DFT results

## (11-20) NiPtCo4 surface (space group P6/mmm, hexagonal), 8.0 Å thin film
HSE12s results
remark: doubtful: the cells may be in different spin or electronic states, so their differences needn't come from the stated change
total magnetic moment per atom: 1.7 μ_B/atom

## MnGaB (space group Cmmm), (110) surface, 5.5 Å film
r²SCAN results
total magnetic moment per atom: 0.5 μ_B/atom

## VMnKF6 (space group P312, trigonal)
r²SCAN results
total magnetic moment per atom: 0.8 μ_B/atom

## (100) NiPdFe2 surface (space group I4/mmm, tetragonal), 3.6 Å thin film
GGA-PBEsol results
total magnetic moment per atom: 1.8 μ_B/atom

## K2VBr6 (space group Fm-3m), (111) surface, 17.6 Å film
LDA results
total magnetic moment per atom: 0.1 μ_B/atom

## (11-20) CoRh4 surface (space group R-3m, rhombohedral), 6.6 Å thin film
GGA-PBEsol results
total magnetic moment per atom: 0.5 μ_B/atom

## NaDySe2 (space group R-3m), (11-20) surface, 4.1 Å film
GGA-PBEsol results
total magnetic moment per atom: 1.2 μ_B/atom

## Ti2MoMn3 (space group P4/mmm)
HISS results
total magnetic moment per atom: 0.1 μ_B/atom

## (10-10) Ni5Pd surface (space group P-62m, hexagonal), 7.5 Å thin film
PBEsol+SOC results
total magnetic moment per atom: 0.7 μ_B/atom

## CoLa2Ba2Te2O12 (space group R-3, rhombohedral)
B3PW91 results
total magnetic moment per atom: 0.2 μ_B/atom
experiment: saturation moment per atom 0.1105 μB (powder, in a saturating field, 1.3 K, pulsed-field magnetisation)

## (101) Co4LaCaP4 surface (space group P4/mmm, tetragonal), 3.5 Å thin film
r²SCAN results
total magnetic moment per atom: 0.3 μ_B/atom

## (11-20) Mn2CaSb2 surface (space group P-3m1, trigonal), 8.3 Å thin film
LDA results
remark: not the ground state
total magnetic moment per atom: 1.4 μ_B/atom

## (100) CuSmSb2 surface (space group P4/nmm, tetragonal), 4.3 Å thin film
r²SCAN results
total magnetic moment per atom: 1.5 μ_B/atom

## V2PtSe6 (space group C2/m, monoclinic), isolated sheet, N = 2 layers
HSE06+D3(BJ) results
total magnetic moment per atom: 0.2 μ_B/atom

## FeTlRb2O4 (space group I-4, tetragonal)
PBEsol0 results
remark: not the ground state
total magnetic moment per atom: 0.6 μ_B/atom

## ScCoH3 (space group Cmcm), (100) surface, 3.4 Å film
PBEsol+SOC results
total magnetic moment per atom: 0.2 μ_B/atom

## Al4CuCoRu2, (110) thin film, thickness ~8 Å, Ir replacing the outermost Al atoms
GGA-PBEsol results
total magnetic moment per atom: 0.1 μ_B/atom

## Co2Ge, (100) thin film, thickness ~7 Å, Pt replacing the outermost Co atoms
LDA results
total magnetic moment per atom: 0.4 μ_B/atom

## Au5Co (space group P4/mmm, tetragonal)
GGA-PBEsol results
total magnetic moment per atom: 0.3 μ_B/atom

## Cr2O3, (010) thin film, thickness ~8 Å, Al replacing the outermost Cr atoms
r²SCAN results
total magnetic moment per atom: 0.6 μ_B/atom

## Ga4Cu2EuBa (space group Amm2, orthorhombic)
PBEsol+U+SOC results
total magnetic moment per atom: 0.9 μ_B/atom

## Ni2Co6Fe (space group Immm, orthorhombic)
GGA-PBEsol results
total magnetic moment per atom: 1.5 μ_B/atom

## Al3IrFe2 (space group P4/mmm, tetragonal)
PBEsol+SOC results
total magnetic moment per atom: 0.2 μ_B/atom

## (110) Pt5Co3 surface (space group P4/mmm, tetragonal), 7.6 Å thin film
HSE results
remark: doubtful: the cells may be in different spin or electronic states, so their differences needn't come from the stated change
total magnetic moment per atom: 1.1 μ_B/atom

## (11-20) CuNi2Ru surface (space group P-6m2, hexagonal), 5.1 Å thin film
GGA-PBEsol results
total magnetic moment per atom: 0.3 μ_B/atom

## VTe2 (space group R3m, rhombohedral), isolated sheet, N = 2 layers
rev-vdW-DF2 results
total magnetic moment per atom: 0.3 μ_B/atom

## (11-20) GdNaSe2 surface (space group R-3m, rhombohedral), 8.3 Å thin film
optPBE-vdW results
total magnetic moment per atom: 1.8 μ_B/atom

## Tl2MnSiSe4 (space group I-42m), (100) surface, 7.9 Å film
HISS results
remark: not the ground state
total magnetic moment per atom: 0.6 μ_B/atom

## MoSrF6 (space group Fm-3m, cubic)
HSE results
total magnetic moment per atom: 0.2 μ_B/atom

## BiAgPd3Ni3 (space group Amm2, orthorhombic)
SOGGA results
total magnetic moment per atom: 0.1 μ_B/atom

## Cu2Pd2Ag4Fe (space group Cm, monoclinic)
GGA-PBEsol results
total magnetic moment per atom: 0.4 μ_B/atom

## Mn4Sc4SiGe3 (space group Pm, monoclinic)
HSE results
remark: not the ground state
total magnetic moment per atom: 1.3 μ_B/atom